First-principles data

Calculations on CuPt-ordered InAlP₂ with PBEsol yield a lattice parameter a of 4.010 Å, a c of 19.66 Å, a ρ of 3.708 g/cc, a mean distance to the closest neighbouring atom of 2.408 Å and an average distance d_avg from In to the 4 nearest atoms of 2.511 Å. With PBE+D3(BJ), we obtain for a 2D slab of ScSbSe₂Te (untwisted bilayer, Te over deeper-lying Se) a lattice parameter a of 3.988 Å, a mean distance to the closest neighbouring atom of 2.803 Å, a vertical distance between the top and bottom atoms of 16.40 Å and a spacing d between monolayer centers in the bilayer of 9.627 Å. Calculations on a 2D slab of InGaSeTe (parallel bilayer, Se-on-Te stacking) with PBE+D3(BJ) yield a lattice parameter a of 4.033 Å, a mean distance to the closest neighbouring atom of 2.638 Å, a vertical distance between the top and bottom atoms of 14.36 Å and a spacing d between monolayer centers in the bilayer of 9.109 Å. With PBE+D3(BJ), we obtain for a 2D slab of Y₂Te₂Se (bilayer, 180° twist, Te on top of Y) a lattice parameter a of 4.195 Å, a mean distance to the closest neighbouring atom of 2.959 Å, a vertical distance between the top and bottom atoms of 17.04 Å and a spacing d between monolayer centers in the bilayer of 10.10 Å. With PBEsol, we obtain for CoNiCu in P3m1 a lattice parameter a of 2.462 Å, a c of 6.103 Å, a ρ of 9.389 g/cc, a mean distance to the closest neighbouring atom of 2.434 Å and an average distance d_avg from Co to the 12 nearest atoms of 2.465 Å. With rVV10, we obtain for a sheet of GeBi2SeTe3 (two layers, parallel, Se over Te) a lattice parameter a of 4.319 Å, a mean distance to the closest neighbouring atom of 3.016 Å, a vertical distance between the top and bottom atoms of 26.42 Å and a spacing d between monolayer centers in the bilayer of 15.04 Å. With PBE+D3(BJ), we obtain for a 2D slab of SbBiSeTe₂ (bilayer, 180° twist, Te on top of Se) a lattice parameter a of 4.219 Å, a mean distance to the closest neighbouring atom of 3.012 Å, a vertical distance between the top and bottom atoms of 17.23 Å and a spacing d between monolayer centers in the bilayer of 10.05 Å. Calculations on a 2D slab of Ge₂SbScSe₅ (bilayer, parallel stacking, Se above subsurface Se) with rev-vdW-DF2 yield a lattice parameter a of 3.965 Å, a mean distance to the closest neighbouring atom of 2.759 Å, a vertical distance between the top and bottom atoms of 29.22 Å and a spacing d between monolayer centers in the bilayer of 16.09 Å. With PBEsol, we obtain for rock-salt calcium telluride a lattice parameter a of 6.297 Å, a ρ of 4.460 g/cc, a mean distance to the closest neighbouring atom of 3.149 Å and an average distance d_avg from Te to the 6 nearest atoms of 3.149 Å. In the lab, it shows a = 6.35 Å (NaCl type, 298 K) and a density of 4.33 g/cm³ (B1). Calculations on a sheet of Bi2Se3 (two layers, parallel, Se over a deeper Se) with PBE+D3(BJ) yield a lattice parameter a of 4.127 Å, a mean distance to the closest neighbouring atom of 2.900 Å, a vertical distance between the top and bottom atoms of 16.55 Å and a spacing d between monolayer centers in the bilayer of 9.531 Å. With PBE+D3(BJ), we obtain for a 2D slab of PtClBr a lattice parameter a of 3.786 Å, a mean distance to the closest neighbouring atom of 2.559 Å and a vertical distance between the top and bottom atoms of 2.726 Å. With PBE+D3(BJ), we obtain for a 2D slab of tin(IV) sulfide (bilayer, parallel stacking, S over S) a lattice parameter a of 3.658 Å, a mean distance to the closest neighbouring atom of 2.582 Å, a vertical distance between the top and bottom atoms of 9.563 Å and a spacing d between monolayer centers in the bilayer of 6.592 Å. With PBE+D3(BJ), we obtain for a 2D slab of InGaTe₂ (bilayer, one layer rotated by 180°, Te at the hollow site) a lattice parameter a of 4.198 Å, a mean distance to the closest neighbouring atom of 2.698 Å, a vertical distance between the top and bottom atoms of 13.76 Å and a spacing d between monolayer centers in the bilayer of 8.442 Å. Calculations on a 2D slab of Ga₂TeSe (bilayer, one layer rotated by 180°, Te at the hollow site) with r2SCAN+D3(BJ) yield a lattice parameter a of 3.918 Å, a mean distance to the closest neighbouring atom of 2.497 Å, a vertical distance between the top and bottom atoms of 13.09 Å and a spacing d between monolayer centers in the bilayer of 8.249 Å. With PBEsol, we obtain for TiNiSi in F4̄3m a lattice parameter a of 5.517 Å, a ρ of 5.327 g/cc, a mean distance to the closest neighbouring atom of 2.389 Å and an average distance d_avg from Si to the 4 nearest atoms of 2.389 Å. Calculations on TaNbCTe in Imm2 with PBE yield a lattice parameter a of 3.198 Å, a lattice constant b of 3.322 Å, a c of 12.49 Å, a ρ of 10.35 g/cc, a mean distance to the closest neighbouring atom of 2.446 Å and an average distance d_avg from Te to the 6 nearest atoms of 2.835 Å. With r2SCAN+D3(BJ), we obtain for a 2D slab of SnZnTe₂ (bilayer, one layer rotated by 180°, Te at the hollow site) a lattice parameter a of 4.276 Å, a mean distance to the closest neighbouring atom of 2.706 Å, a vertical distance between the top and bottom atoms of 13.36 Å and a spacing d between monolayer centers in the bilayer of 8.317 Å. With PBE, we obtain for hexagonal lanthana a lattice parameter a of 3.938 Å, a c of 6.182 Å, a ρ of 6.517 g/cc, a mean distance to the closest neighbouring atom of 2.443 Å and an average distance d_avg from La to the 7 nearest atoms of 2.541 Å. As measured, it has a = 3.935, c = 6.128 Å and a density of 6.51 g/cm³ (hexagonal, X-ray). Calculations on CdZnS₂ in P3m1 with PBEsol yield a lattice parameter a of 3.932 Å, a c of 6.518 Å, a ρ of 4.602 g/cc, a mean distance to the closest neighbouring atom of 2.371 Å and an average distance d_avg from Cd to the 4 nearest atoms of 2.486 Å. With PBE+D3(BJ), we obtain for a 2D slab of gallium(II) selenide (bilayer, 180° twist, Se on top of Ga) a lattice parameter a of 3.776 Å, a mean distance to the closest neighbouring atom of 2.468 Å, a vertical distance between the top and bottom atoms of 12.84 Å and a spacing d between monolayer centers in the bilayer of 8.004 Å. Calculations on a 2D slab of GeSb₂S₄ (bilayer, 180° twist, S on top of Sb) with rev-vdW-DF2 yield a lattice parameter a of 3.849 Å, a mean distance to the closest neighbouring atom of 2.657 Å, a vertical distance between the top and bottom atoms of 22.81 Å and a spacing d between monolayer centers in the bilayer of 12.78 Å. Calculations on hcp gold with PBE yield a lattice parameter a of 2.913 Å, a c of 4.905 Å, a ρ of 18.15 g/cc, a mean distance to the closest neighbouring atom of 2.913 Å and an average distance d_avg from Au to the 12 nearest atoms of 2.943 Å. Experimentally, Au (P63/mmc) has a = 2.9, c = 4.88 Å (diffraction). Experimentally, Au (Fm-3m) has a density of 19.32 g/cm³ (cast). Calculations on a 2D slab of PtSSe (bilayer, 180° twist, Se on top of S) with PBE+D3(BJ) yield a lattice parameter a of 3.619 Å, a mean distance to the closest neighbouring atom of 2.444 Å, a vertical distance between the top and bottom atoms of 8.703 Å and a spacing d between monolayer centers in the bilayer of 6.123 Å. Calculations on IrPt₂Cu₃ in P3m1 with PBE yield a lattice parameter a of 2.709 Å, a c of 13.15 Å, a ρ of 15.36 g/cc, a mean distance to the closest neighbouring atom of 2.637 Å and an average distance d_avg from Pt to the 12 nearest atoms of 2.724 Å.